Volume, by material and method

CaPb3 (Pm-3m): calculated: DFT-PBEsol 28.8 Å³/atom; DFT-r2SCAN 29.66 Å³/atom; DFT-HSE06 29.7 Å³/atom; DFT-PBE 30.54 Å³/atom; r2SCAN+D3(BJ) 29.01 Å³/atom | experiment: 29.25 Å³/atom (diffraction)
LiSrC3O3N3 (C2/c): calculated: DFT-r2SCAN 10.93 Å³/atom | experiment: 10.94 Å³/atom (293 K, diffraction)
Heusler Cu2MnIn: calculated: DFT (LDA) 13.5 Å³/atom; DFT-PBEsol 14.11 Å³/atom; DFT-HSE06 15.46 Å³/atom; DFT-r2SCAN 14.69 Å³/atom; r2SCAN+D3 14.39 Å³/atom | experiment: 15.02 Å³/atom (diffraction); 14.80 Å³/atom (diffraction)
yavapaiite-type BaGe(PO4)2 (C2/m): calculated: DFT-r2SCAN 13.04 Å³/atom; DFT-PBE 13.57 Å³/atom; DFT-HSE06 13.18 Å³/atom; DFT (LDA) 12.34 Å³/atom; DFT-PBEsol 12.99 Å³/atom | experiment: 12.95 Å³/atom (293 K, diffraction)